First-principles data

crystal	space group	functional	volume per atom [A^3/atom]	expt.
orthorhombic neodymium metaborate	Pbcn	DFT (r2SCAN)	12.2	NdB3O6 (C2/c): volume 10.36 Å³/atom (diffraction)